Computed values

When CSi₃O₈ in P3m1, trigonal is calculated with DFT-PBEsol, the lowest ω_opt(Γ) (< 0 if imaginary) is -205.9 cm-1.
When Mg2ZnO3 in P-3m1 (-2.4% uniaxial strain along [0001]) is calculated with GW (G₀W₀@PBE), the calculated energy gap is 4.88 eV.
Experiment gives Ti0.5Hf0.5O2 (orthorhombic, Pbcn) a refractive index of 2.08 (film, at 550 nm, as deposited, XPS Hf:Ti 0.48:0.52). We ran DFT-PBE on ordered Ti₀.₅Hf₀.₅O₂ in Cmmm, orthorhombic (in the GeHfO₄ lattice) and found that its lowest ω_opt(Γ) (< 0 if imaginary) is -150.5 cm-1, its mean high-frequency relative permittivity is 6.104 and its mean long-wavelength refractive index is 2.471.
When V₆CN₂ in P312, trigonal is calculated with DFT (LDA), the E_f is -1.03 eV atom⁻¹.
Experiment gives Ta3AlC2 (P63/mmc) a volume of 13.18 Å³/atom (293 K, diffraction). We ran DFT-r2SCAN on Ta3AlC2 in P63/mmc and found that its atomic volume is 13.2 Å³/atom.
As measured, CuAl (C2/m) has a volume of 14.03 Å³/atom (diffraction). We ran DFT-r2SCAN on CuAl in R3̄m, rhombohedral and found that its atomic volume is 13.3 Å³/atom.
When TiMo2NbSi4 in Pmm2 is calculated with WC, the electronic density of states near the Fermi level (within about 0.2 eV) is 0.520 states/eV per atom.
We ran DFT-PBE on Nb2S5 in I4/mmm and found that its atomic volume is 34.6 Å³/atom.
When Si3CGe2 in I-4m2 is calculated with PBE+D3(BJ)+SOC, the electronic density of states near the Fermi level (within about 0.2 eV) is 0.079 states/eV per atom.
When MgCdZnSe₃ in P3m1, trigonal is calculated with DFT-PBEsol, the average electron effective mass is 0.11 m₀.
When GeSi9 in I-4 is calculated with DFT-PBEsol, the E_f is 0.00 eV atom⁻¹.
When Ba₂BiSbS₆ in C2/m, monoclinic (uniaxial [100] strain of +1.5%) is calculated with DFT-PBE, the total energy per atom referenced to zero strain is 0.826 meV atom⁻¹ and the uniaxial stress (tension positive) is 0.652 GPa.
We ran DFT-PBE on LaYSc2O6 in P-3m1 (+3% biaxial strain in the (10-10) plane) and found that its cell parameter along the c axis is 12.77 angstrom, its volumetric mass density is 4.594 g/cm^3, its average nearest-neighbor distance is 2.147 angstrom, its shortest bond length from La to its first coordination sphere is 2.404 angstrom, its longest center-to-vertex distance in the La coordination polyhedron is 2.438 angstrom and its strain perpendicular to the (101̄0) plane is -2.894 %.
We ran DFT-PBE on dimanganese arsenide in P6̄2m, hexagonal (in the Mn₂P lattice) and found that its calculated energy gap is 0.00 eV.
When a sheet of WMoTe4 is calculated with PET-MAD-S 1.6 (machine-learned potential), the average in-plane Young's modulus Y2D is 74.41 N/m.
We ran DFT-PBEsol on NbMnN in I4₁md, tetragonal ((001) biaxial strain, ε = +1%) and found that its strain perpendicular to the (001) plane is -1.296 %.
When BaPd2PAs in P4mm (+4.5% shear strain between [001] and [100]) is calculated with DFT-PBEsol, the electronic density of states near the Fermi level (within about 0.2 eV) is 0.392 states/eV per atom, the total energy per atom referenced to zero strain is 3.758 meV atom⁻¹ and the σ_shear is 1.342 GPa.
We ran DFT-PBEsol on Pb₃ZrTi₂O₉ in Pmm2, orthorhombic (remark: doubtful) and found that its average electron effective mass is 1.07 m₀.
We ran DFT-PBE on Sr₂LaRuO₆ in R3̄, rhombohedral ((112̄0) biaxial strain, ε = +3%) (remark: doubtful) and found that its average electron effective mass is 0.82 m₀.
We ran DFT-PBEsol on In₃N₂Sb in I4̄m2, tetragonal and found that its atomic volume is 20.7 Å³/atom.
We ran DFT-PBEsol on a 2D sheet of MnTiO₂Br₂ and found that its largest local spin magnetic moment μ_spin is 3.910 μB.
When Cd7Sn in P4/mmm (+4.5% shear strain between [001] and [100]) is calculated with DFT-PBEsol (remark: doubtful), the total energy per atom referenced to zero strain is -1.248 meV atom⁻¹.
We ran non-SCC DFTB (tight binding) on α-quartz silica (+1% biaxial strain in (0001), no Poisson relaxation) and found that its total energy per atom referenced to zero strain is 0.573 meV atom⁻¹ and its average in-plane stress (σxx + σyy)/2 (tensile > 0) is 0.732 GPa.
Measurements on MnSiN2 (Pna21) find a volume of 10.83 Å³/atom (diffraction). We ran DFT-PBEsol on manganese silicon nitride in Pna2₁, orthorhombic and found that its atomic volume is 10.4 Å³/atom.